- Li7NbN4 (I-42m): DFT (r2SCAN) E_form -0.85 eV atom⁻¹
- monoclinic rhenium(IV) oxide (P21/c, monoclinic): DFT-PBE atomic volume 11.0 A^3/atom; vs experiment: ReO2 (Pbcn): volume = 10.41 Å³/atom (diffraction)
- gallium(III) iodate (P63, hexagonal): hybrid DFT (HSE06) calculated Eg 4.68 eV; vs experiment: optical gap = 3.94 eV (at an unstated temperature, by optical measurement)
- ordered Cs0.5Na0.5BeF3 (I4/mmm, tetragonal): DFT (r2SCAN) shear modulus 14.6 GPa, modulus of elasticity in tension 37.6 GPa
- caesium permanganate (Pnma, orthorhombic): r2SCAN+U total magnetic moment per atom 0.00 μB/atom
- Na4FeO4 (C2/c): r2SCAN+U density ρ 2.85 g/cm3
- KYbMg2O4 (P4/mmm, tetragonal): DFT (r2SCAN) atomic volume 13.4 A^3/atom
- Y3IrAl3Si2 (P-62m, hexagonal): DFT-PBE total magnetic moment per atom 0.00 μB/atom
- TiSnSb (Fddd, orthorhombic): DFT-PBE E_form -0.33 eV atom⁻¹
- pyrite-type zinc diselenide: DFT (r2SCAN) shear modulus 30 GPa, modulus of elasticity in tension 79 GPa
- U9B2N9 (Cmmm, orthorhombic): DFT (r2SCAN) largest local moment 1.56 Bohr magnetons, net magnetization 0.00 T, spin polarization ratio at the Fermi energy (absolute value) 0.0 %
- GdAu (Cmcm): DFT (r2SCAN) density ρ 12.23 g/cm3, E_hull (compound itself excluded from the hull) 34 meV per atom, cohesive energy of the solid 4.57 eV atom⁻¹, electronic DOS g(EF) 0.66 per eV per atom
- Li3OsO4 (P21/c, monoclinic): DFT (r2SCAN) E_form -1.75 eV atom⁻¹
- Sc2Zr3Si4 (P21/c, monoclinic): DFT-PBE atomic volume 19.0 A^3/atom
- Na2PtO2 (Immm, orthorhombic): hybrid DFT (HSE06) total magnetic moment per atom 0.00 μB/atom
- KOsO2F2 (P4/mbm, tetragonal): r2SCAN+rVV10 E_form -1.98 eV atom⁻¹
- PdAu2Cd2 (I4/mmm, tetragonal): DFT (r2SCAN) total magnetic moment per atom 0.00 μB/atom
- K2IrO2 (I4/mmm): DFT (r2SCAN) E_form -0.96 eV atom⁻¹
- MnPdAs (P4/nmm): DFT (r2SCAN) largest local moment 4.04 Bohr magnetons, net magnetization 0.96 T, spin polarization ratio at the Fermi energy (absolute value) 83 %, FM stabilisation energy against the most favourable competing order 60 meV per magnetic atom
- potassium pyrosulphate (C2/c, monoclinic): DFT (r2SCAN) atomic volume 14.9 A^3/atom; vs experiment: volume = 14.95 Å³/atom (diffraction)
- sodium zinc antimonide (P-6m2, hexagonal): HSEsol total magnetic moment per atom 0.00 μB/atom
- elpasolite Rb2KLuF6 (Fm-3m, cubic): DFT (r2SCAN) centroid of the occupied Rb p-projected density of states -8.58 eV, p-band separation ΔE = E_bottom(F p) − E_top(Rb p) 5.88 eV
- copper dichloride (C2/c, monoclinic): DFT (r2SCAN) density ρ 3.29 g/cm3, E_hull (compound itself excluded from the hull) 33 meV per atom, cohesive energy of the solid 2.88 eV atom⁻¹; vs experiment: CuCl2 (C2/m): density = 3.386 g/cm³, cohesive energy = 2.85 eV per atom (heats of formation)
- LaZnIn (P63/mmc, hexagonal): DFT (r2SCAN) E_form -0.56 eV atom⁻¹
- Y3RuI3 (P21/m): hybrid DFT (HSE06) calculated Eg 0.06 eV
- FeTe (I-4m2): DFT (r2SCAN) density ρ 5.42 g/cm3, cohesive energy of the solid 3.42 eV atom⁻¹; vs experiment: FeTe (P4/nmm): cohesive energy = 3.37 eV per atom (heats of formation); FeTe (tetragonal, P4/nmm): density = 6.8 g/cm³ (298 K)
- bismuth orthotantalate (C2/c, monoclinic): DFT (r2SCAN) density ρ 9.52 g/cm3, E_hull (compound itself excluded from the hull) 39 meV per atom, cohesive energy of the solid 5.95 eV atom⁻¹; vs experiment: BiTaO4 (phase not stated): density = 9.149 g/cm³ (from XRD lattice parameters)
- Li5Ru4Rh6Si5 (I4/mmm): DFT-PBE total magnetic moment per atom 0.00 μB/atom
- sodium tetratungstate (P-1, triclinic): hybrid DFT (HSE06) calculated Eg 3.23 eV; vs experiment: band gap = 3.1 eV
- TiIrP (P63mc): hybrid DFT (HSE06) calculated Eg 0.06 eV
- barium monoferrite (F-43m, cubic): r2SCAN+U E_form -1.87 eV atom⁻¹
- Sc2Rh9Zn9 (C2/m, monoclinic): DFT (r2SCAN) E_form -0.59 eV atom⁻¹